Calculated properties

According to r²SCAN, MoSr$_2$BaSe$_6$ (P1, #1) has a density of 5.05 g/cm³, an energy above competing phases of 67 meV/atom and a cohesive energy of 4.24 eV/atom.
At the G₀W₀@HSE06 level, Cd$_{12}$Na$_2$S$_{15}$ (P1, #1) (start: HSE06) shows a least direct gap by G0W0 from HSE06 of 2.13 eV and an excess of the least direct gap over the band gap by G0W0 from HSE06 of 0.00 eV.
At the r²SCAN level, Sn$_7$Ge$_3$ (I4/mmm, #139) shows a density of 6.77 g/cm³, an energy above competing phases of 231 meV/atom, a cohesive energy of 3.22 eV/atom and a states at Fermi level of 0.50 per eV per atom.
According to PBEsol, Mn$_2$Nb Laves phase has a density of 8.83 g/cm³, an energy above competing phases of -71 meV/atom and a states at Fermi level of 1.55 per eV per atom.
According to r2SCAN+rVV10, Sc$_3$Se$_4$ (Cmmm, #65) (nonmagnetic calculation) has a density of 4.77 g/cm³, a cohesive energy of 5.33 eV/atom and a states at Fermi level of 0.291 per eV per atom.
According to r2SCAN+D4, ZrI$_2$Br (C2/m, #12) has a bulk modulus of 15 GPa.
At the r²SCAN level, Zn$_2$NiCo$_2$Y (Cmmm, #65) shows a bulk modulus of 114 GPa.
At the r2SCAN+rVV10 level, Sb$_8$Se$_3$S$_9$ (P$\bar{1}$, #2) shows a magnetic moment of 0.00 μB/atom.
According to r²SCAN, Nb$_2$ScZnN$_5$ (P$\bar{1}$, #2) has a density of 5.71 g/cm³, an energy above competing phases of 138 meV/atom, a cohesive energy of 5.76 eV/atom and a states at Fermi level of 0.12 per eV per atom.
At the r²SCAN level, B$_2$S$_3$ (C2, #5) shows a volume of 41.0 Å³/atom. In experiments on B2S3 (P21/c), the volume is 20.04 Å³/atom (diffraction).
According to r2SCAN+rVV10, the (130) facet of CdTl$_2$Se$_2$ (Ibam, #72) has a surface energy of 0.35 J/m2.
At the r²SCAN level, Pt$_6$PdFe (Fm$\bar{3}$m, #225) shows a volume of 14.9 Å³/atom.
At the HSE06 level, Mn$_2$LiF$_9$ (P321, #150) shows a formation energy of -2.52 eV/atom.
According to r2SCAN+rVV10, Sn$_2$GeAs$_4$ (P$\bar{4}$2c, #112) has a volume of 26.0 Å³/atom.
According to r2SCAN+rVV10, MgMoSb2 (Pmma) has a formation energy of -0.04 eV/atom.
At the r2SCAN+U level, Cd$_3$CuO$_4$ (Pmma, #51) shows a volume of 12.4 Å³/atom.
At the r²SCAN level, the (0001) facet of PtPdCo$_6$ (P$\bar{6}$m2, #187) shows a surface energy of 2.08 J/m2.
According to r²SCAN, Ti$_2$CaTe$_5$ (P2/c, #13) has a magnetic moment of 0.00 μB/atom.
According to r2SCAN+U, V$_5$O$_6$ (R$\bar{3}$, #148) has a shear modulus of 105 GPa and a Young's modulus of 263 GPa.
At the r2SCAN+rVV10 level, YBiHfO5 (P212121) shows a formation energy of -3.11 eV/atom.
According to HSE06, NbZrO$_4$ (C2/m, #12) has a calculated least direct gap of 1.69 eV and a calculated band gap with spin-orbit coupling of 1.39 eV.
At the r²SCAN level, the (10-10) surface of wurtzite CdO (P63mc) shows an ionization potential of 5.68 eV.
At the r²SCAN level, InSi (P$\bar{3}$m1, #164) shows a formation energy of 0.01 eV/atom.
At the r²SCAN level, Cr$_7$Ge (I4/mmm, #139) shows a magnetic moment of 0.25 μB/atom.
According to r²SCAN, RhCo$_3$Fe$_3$Mn (P4/mbm, #127) has a magnetic moment of 2.36 μB/atom.
According to r2SCAN+rVV10, GaSn$_2$O$_6$B (P$\bar{1}$, #2) has a density of 5.92 g/cm³ and a cohesive energy of 5.37 eV/atom.
According to r²SCAN, Co$_7$Mn$_3$Dy$_2$ (R3m, #160) has a formation energy of -0.15 eV/atom.
According to r2SCAN+rVV10, CoGeMoSe$_6$ (P2$_1$/c, #14) has a density of 5.52 g/cm³, an energy above competing phases of 58 meV/atom, a cohesive energy of 3.89 eV/atom and a states at Fermi level of 0.21 per eV per atom.
At the r²SCAN level, ZrMg$_2$O$_4$ (C2/c, #15) shows a calculated band gap of 4.64 eV.
According to r2SCAN+rVV10, CdOI$_2$ (P$\bar{1}$, #2) (nonmagnetic calculation) has a formation energy of -0.64 eV/atom.
According to HSE06, S (I4$_1$/acd, #142) has a calculated least direct gap of 2.05 eV.
At the r2SCAN+rVV10 level, In$_3$ScS$_6$ (P$\bar{3}$1m, #162) shows a volume of 21.8 Å³/atom.